Compound & Space group & System & experimental value & Method & Remark & Result \\
\hline
AuRbSe & Cmcm & - & - & HSE06@PBE & - & calculated smallest direct gap 2.898 eV \\
CdCl₆Pt & R3̄ & - & - & SevenNet-l3i5 (machine-learned potential) & - & minimum optical phonon frequency ω_min at the Γ point (imaginary modes negative) 68.59 cm-1 \\
BiCuOTe & P4/nmm & +2% isotropic strain within the (100) plane & - & r²SCAN & - & ΔE vs. the undeformed cell 5.855 meV per atom; mean biaxial stress (tension positive) 2.479 GPa \\
C₅Ta₃Ti₂ & C2/m & - & - & revTPSS & - & DOS within ~0.2 eV of E_F 0.299 states/eV per atom \\
Bi4PO4Cl & C2/m & - & - & PBE+D3 & doubtful: the gap is so narrow that the bands may be inverted & effective mass of electrons 0.15 m₀ \\
Co₂Mn₂N & P4/mmm & -1% isotropic strain within the (110) plane & - & GGA-PBEsol & - & total magnetic moment per atom 1.09 μ_B/atom \\
mackinawite (FeS) & P4/nmm & on the lattice of FeSe & - & DFT-LDA & doubtful & DOS within ~0.2 eV of E_F 0.510 states/eV per atom; avg. Fermi velocity v_F 3.072 10⁵ m/s \\
V2Co3Cu3 & C2/m & -3% uniaxial strain along [001] & - & PET-OMat-S (machine-learned potential) & - & ΔE vs. the undeformed cell 3.857 meV per atom; σ_uniaxial (tensile > 0) -3.361 GPa \\
Co₂Ni₃Si₁₀ & Immm & uniaxially strained by +2.4% along [010] & - & GFN1-xTB (tight binding) & - & ΔE vs. the undeformed cell 0.724 meV per atom; σ_uniaxial (tensile > 0) 0.768 GPa \\
tungsten diphosphide (WP₂) & I4/mmm & - & WP2 (Cmc21): volume = 14.64 Å³/atom (diffraction) & DFT-LDA & - & average volume per atom 13.2 Å^3/atom \\
FePd2PtNi4 & P4mm & +1.5% uniaxial strain along [001] & - & r²SCAN & - & DOS within ~0.2 eV of E_F 0.968 states/eV per atom; electron spin polarization in an energy window around E_F -68.08 %; highest spin moment of any atom 3.259 Bohr magnetons; ΔE vs. the undeformed cell 1.311 meV per atom; σ_uniaxial (tensile > 0) 2.167 GPa \\
PbSnSSe & Pmm2 & +3% shear strain between [010] and [100] & - & GGA-PBEsol & - & minimum optical phonon frequency ω_min at the Γ point (imaginary modes negative) 32.31 cm-1 \\
MgPb & P4/mmm & +1.2% isotropic strain within the (001) plane & - & GGA-PBE & - & DOS within ~0.2 eV of E_F 0.457 states/eV per atom; avg. Fermi velocity v_F 11.98 10⁵ m/s; mean biaxial stress (tension positive) 0.799 GPa \\
InGaZnO4 & R3m & +1.6% biaxial strain in the (0001) plane, other dimensions held & unstrained InGaZnO4 (R-3m): band gap = 3.27 eV (powder, optical gap) & HSEsol & - & calculated E_g 2.56 eV \\
MoN₄WZr₂ & Cm & under biaxial strain of +1% in the (001) plane, other dimensions fixed & - & GGA-PBEsol & - & DOS within ~0.2 eV of E_F 0.300 states/eV per atom; ΔE vs. the undeformed cell 4.970 meV per atom; mean biaxial stress (tension positive) 7.340 GPa \\
Al₂GaIn₂N₈Y₃ & Cm & +2.4% [100] uniaxial strain, lateral dimensions fixed & - & GGA-PBEsol & - & average distance from each atom to its closest neighbor 2.176 angstrom; minimum distance from Al to its nearest neighbors 2.042 angstrom; maximum distance from Al to its first-shell neighbors 2.277 angstrom \\